Calculated properties

Calculations on Hg5S2Se2Te (I-4m2) with GGA-PBE yield a volume of 30.4 Å³ per atom.

With GGA-PBE, we obtain for O3-KCrS2 ((0001)-layered antiferromagnetic order) a volume of 20.6 Å³ per atom. In the lab, KCrS2 (R-3m) shows a volume of 19.99 Å³/atom (diffraction).

With PET-OMat-S (machine-learned potential), we obtain for TaN (P63/mmc) a volume of 10.9 Å³ per atom. Experiment gives TaN (P63/mmc) a volume of 9.89 Å³/atom (diffraction).

Calculations on 2H-InAs with r2SCAN+D4 yield a volume of 28.2 Å³ per atom. As measured, InAs (F-43m) has a volume of 27.79 Å³/atom (diffraction).

Calculations on GeZn2PSb (P4mm) with DFT-LDA yield a volume of 20.8 Å³ per atom.

With MACE-MPA-0 (machine-learned potential), we obtain for LaAgHf2O6 (P4/mmm) (at 8 GPa) a volume of 13.3 Å³ per atom.

Calculations on SnSi3 (P3m1) with PET-OMat-S (machine-learned potential) yield a volume of 23.9 Å³ per atom.

Calculations on NbRu3O8 (Cmmm) ([100] axis strained uniaxially by -1.5%) with GFN1-xTB (tight binding) (remark: doubtful: it relaxed to a cell whose proportions differ from the given one's by over 8%) yield a volume of 10.6 Å³ per atom.

Calculations on PbTiO2Te (P4mm) with SevenNet-l3i5 (machine-learned potential) yield a volume of 20.1 Å³ per atom.

With PET-OMAD-S+D3(BJ) (machine-learned potential), we obtain for WMoS4 (C2/m) (at 3 GPa) a volume of 15.8 Å³ per atom.

With GFN1-xTB (tight binding), we obtain for SnSi2 (P-3m1) a volume of 25.0 Å³ per atom.

Calculations on ZrMnAuIn (P4mm) with GGA-PBE yield a volume of 19.2 Å³ per atom.

Calculations on Cu3S2Se (P-6m2) ([0001] axis strained uniaxially by -2.4%) with GGA-PBEsol yield a volume of 16.9 Å³ per atom.

With PET-MAD-S 1.6 (machine-learned potential), we obtain for Rb4PtPdF12 (R-3m) a volume of 17.3 Å³ per atom.

With PW91, we obtain for TiMoSi2 (Pmmm) a volume of 14.5 Å³ per atom.

Calculations on LaFePtGe2 (I-4m2) (ε_biax = -1.5% in the (001) plane) with MACE-MPA-0 (machine-learned potential) yield a volume of 18.5 Å³ per atom.

With GGA-PBEsol, we obtain for Ta3VO10 (Pm) (ε_biax = +1.5% in the (001) plane) a volume of 13.6 Å³ per atom.

Calculations on RuFeTe2Se2 (P2/m) (ε_biax = +1% in the (100) plane) with r²SCAN (remark: doubtful) yield a volume of 20.2 Å³ per atom.

Calculations on BaAgAs (P63/mmc) with PBE+D3(BJ) yield a volume of 27.2 Å³ per atom. Experimentally, it has a volume of 27.32 Å³/atom (diffraction).

With rigid-ion Morse (force field), we obtain for Li2Sn2O5 (Ccc2) ([010] axis strained uniaxially by +1.5%) a volume of 15.8 Å³ per atom.

Calculations on HfSiO4 (R-3m) with GGA-PBE yield a volume of 23.3 Å³ per atom. In experiments on HfSiO4 (I41/amd), the volume is 10.73 Å³/atom (diffraction).

Calculations on EuRh2Ga (P63/mmc) with PBE+U yield a volume of 18.5 Å³ per atom.

Calculations on chalcopyrite MgSiP2 (I-42d) ([001] axis strained uniaxially by +0.8%) with GGA-PBEsol yield a volume of 20.8 Å³ per atom. As measured, unstrained MgSiP2 (I-42d) has a volume of 20.65 Å³/atom (diffraction).

Calculations on Cu2HfVO4 (P4/mmm) (at 4 GPa) with SevenNet-l3i5 (machine-learned potential) yield a volume of 10.4 Å³ per atom.

Calculations on Ti4HgPbC2 (P-6m2) (ε_biax = +1% in the (11-20) plane) with MACE-MPA-0 (machine-learned potential) yield a volume of 15.6 Å³ per atom.

Calculations on NbNiAl2 (I-4m2) (ε_biax = -1.5% in the (001) plane) with GGA-PBE yield a volume of 14.6 Å³ per atom.

Calculations on ScZnAlO4 (R3m) (ε_biax = -3% in the (0001) plane) with PW91 yield a volume of 10.7 Å³ per atom.

With vdW-DF-cx, we obtain for Ag5CuSn2 (Pmm2) a volume of 17.8 Å³ per atom.

Calculations on Al2SeS (Pmn21) ([001] axis strained uniaxially by -0.5%) with GGA-PBE yield a volume of 25.5 Å³ per atom.

With GGA-PBEsol, we obtain for In2B2N3P (Amm2) a volume of 12.3 Å³ per atom.

With MACE-MPA-0 (machine-learned potential), we obtain for HfZrV2Si4 (Pmm2) a volume of 15.7 Å³ per atom.

With PET-OMAD-S (machine-learned potential), we obtain for SiGe (P3m1) (at 1 GPa) a volume of 21.0 Å³ per atom.